compound	symmetry	system	functional	result	experiment
SiS2	Pnnm	-	r²SCANh	theoretical smallest direct gap 2.059 eV	-
InAlP2	P3m1	+1.5% biaxial strain in the (0001) plane	rSCAN	theoretical smallest direct gap 1.893 eV	Al0.5In0.5P (alloy, F-43m): smallest direct gap = 2.69 eV (film, 5 K)
monoclinic ordered Zr0.5Ti0.5S3	Pm	shear strain of +5.4% between the [010] and [001] directions	HSE06+D3(BJ)	theoretical smallest direct gap 1.459 eV; energy relative to the unstrained cell 4.817 meV/atom; shear stress 1.484 GPa	-
trigonal Ca3SSe2	P-3m1	at 2 GPa	GGA-PBEsol	theoretical smallest direct gap 2.711 eV	-